Sc2TiZn in #123 was studied in MACE-MPA-0 (machine-learned potential), where its V/N equals 19.6 Å3/atom.

Within SevenNet-l3i5+D3(BJ) (machine-learned potential), BaGeAs2O8 in #12 (under biaxial strain of +1% in the (001) plane) is found to have a V/N of 14.4 Å3/atom.

As measured, TiB (Pnma) has a volume of 10.67 Å³/atom (diffraction). FeB-type titanium monoboride was studied in BEEF-vdW, where its V/N equals 10.6 Å3/atom.

Within BEEF-vdW, BaMgCu2P2 in P-3m1 (-0.5% biaxial strain in the (11-20) plane) is found to have a V/N of 19.1 Å3/atom.

When unstrained MoN (P63mc) is measured, the volume is 10.01 Å³/atom (diffraction). MoN (molybdenum mononitride) in #194 (under biaxial strain of -2.4% in the (10-10) plane) was studied in PET-OMAD-S (machine-learned potential), where its V/N equals 9.6 Å3/atom.

Within SevenNet-l3i5 (machine-learned potential), CoNi2Al3 in #164 is found to have a V/N of 11.9 Å3/atom.

Sc3ZrCu2 in #123 was studied in PBEsol, where its V/N equals 18.5 Å3/atom.

Within SOGGA, Ge2SnS2Se in Cm is found to have a V/N of 21.0 Å3/atom.

Zn2HgO3 in #12 was studied in r2SCAN+D3(BJ)-ATM, where its V/N equals 11.9 Å3/atom.

When unstrained Ta2Se (P4/nmm) is measured, the volume is 18.67 Å³/atom (diffraction). Ta2Se in #129 (-0.8% [110] uniaxial strain) was studied in rVV10, where its V/N equals 19.7 Å3/atom.

Within HSE06, Ca2LaN2 in #12 is found to have a V/N of 22.3 Å3/atom.

InGa3Al2N6 in #156 was studied in r²SCAN, where its V/N equals 11.7 Å3/atom.

Ba2CuO2Se in #123 was studied in r²SCAN, where its V/N equals 20.1 Å3/atom.

Within r²SCAN, BaCu2P2 in #129 is found to have a V/N of 18.2 Å3/atom.

HfZrN2O in I4mm was studied in BEEF-vdW, where its V/N equals 17.8 Å3/atom.

WMo2S5Te in #156 (under biaxial strain of +0.5% in the (0001) plane) was studied in rVV10, where its V/N equals 19.8 Å3/atom.

CuAgAl2C2O2Cl8 in P1 (-1.5% uniaxial strain along [010]) was studied in r2SCAN+D3(BJ), where its V/N equals 23.5 Å3/atom.

Within r²SCAN, HfIn5 in Cmmm is found to have a V/N of 23.5 Å3/atom.

Within PET-OMAD-S+D3(BJ) (machine-learned potential), BeZnGe2P2As2 in #1 is found to have a V/N of 19.0 Å3/atom.

Within r²SCAN, CsRb2KS2 in #115 (+3.6% [100] uniaxial strain) is found to have a V/N of 39.9 Å3/atom.

Within PBEsol, ScInN2 in #160 (under biaxial strain of -1% in the (0001) plane) is found to have a V/N of 14.7 Å3/atom.

Within LDA, CuAu-ordered GaAlN2 in P-4m2 is found to have a V/N of 10.9 Å3/atom.

Within r²SCAN, Y6AlGaSe4 in #12 (under biaxial strain of +0.5% in the (001) plane) is found to have a V/N of 25.0 Å3/atom.

Within PET-OMat-S (machine-learned potential), Sc6In3PN2 in C2/m is found to have a V/N of 18.9 Å3/atom.

Experimentally, unstrained MnNi3 (Pm-3m) has a volume of 11.60 Å³/atom (diffraction). Within r²SCAN, Cu3Au-type MnNi3 (+2% [001] uniaxial strain) is found to have a V/N of 11.2 Å3/atom.

Within r²SCAN, Ba2GaNbO6 in #225 (under biaxial strain of +3% in the (111) plane) is found to have a V/N of 13.7 Å3/atom.

LaAlTa2O8 in #65 was studied in PBEsol, where its V/N equals 12.4 Å3/atom.

Measurements on CrGa (R-3m) find a volume of 13.78 Å³/atom (diffraction). Within PET-OMat-S (machine-learned potential), CrGa in #63 (remark: doubtful: it relaxed to a cell whose proportions differ from the given one's by over 8%) is found to have a V/N of 14.2 Å3/atom.

BaMgCu2 in #160 was studied in r2SCAN+D3(BJ), where its V/N equals 24.8 Å3/atom.

Cs2InScS4 in #164 was studied in PET-MAD-S 1.6 (machine-learned potential), where its V/N equals 26.4 Å3/atom.

Na2ThPbSeS3 in #6 was studied in r2SCANh+SOC, where its V/N equals 25.8 Å3/atom.

Within r2SCAN+rVV10, Ti3TeSe5 in #157 is found to have a V/N of 23.1 Å3/atom.